First-principles data

With r2SCAN+rVV10, we obtain for RuNi4Al5 (P4/mmm) a volume of 12.0 Å³/atom.
With r2SCAN+SOC, we obtain for WRu3 (Pm-3m) a density of states within about 0.2 eV of the Fermi level of 0.844 states/eV per atom, a mean Fermi velocity of 5.073 10⁵ m/s and an energy relative to the P63/mmc structure of 39.88 meV/atom.
Calculations on Ge5SnS5Te (P3m1, trigonal) with rVV10 (remark: doubtful: the gap is so narrow that the bands may be crossed or inverted) yield a calculated band gap of 0.08 eV.
With HSE06, we obtain for Al5N2P3 (R3m, rhombohedral) (uniaxial strain ∥ [11-20]: -2.4%, transverse dimensions constant) a calculated smallest direct gap of 0.398 eV, an energy relative to the unstrained cell of 5.759 meV/atom and a uniaxial stress, positive in tension of -4.951 GPa.
Calculations on β-molybdenum monoboride (+1% (010) biaxial strain, out-of-plane dimension fixed) with r2SCAN yield a calculated band gap of 0.00 eV. In experiments on unstrained MoB (β, Cmcm), the band gap is 0 eV (metallic, no gap).
With SevenNet-l3i5 (machine-learned potential), we obtain for Rb2NaLuF6 (I4/m, tetragonal) (remark: without LO-TO splitting) a highest zone-center phonon of 481 cm-1.
Calculations on MgRuPdIn (F-43m, cubic) (-2.4% equibiaxial strain in (111)) with PBEsol yield a density of states within about 0.2 eV of the Fermi level of 0.406 states/eV per atom, a mean Fermi velocity of 5.656 10⁵ m/s, an energy relative to the unstrained cell of 17.94 meV/atom and a mean in-plane stress, positive in tension of -7.860 GPa.
With HSE06, we obtain for rock-salt InN (Fm-3m) (+1.5% uniaxial strain along [110]) a calculated smallest direct gap of 1.749 eV, an energy relative to the unstrained cell of 2.468 meV/atom and a uniaxial stress, positive in tension of 4.171 GPa. When unstrained InN (P63mc) is measured, the band gap is 0.7 eV (photoluminescence).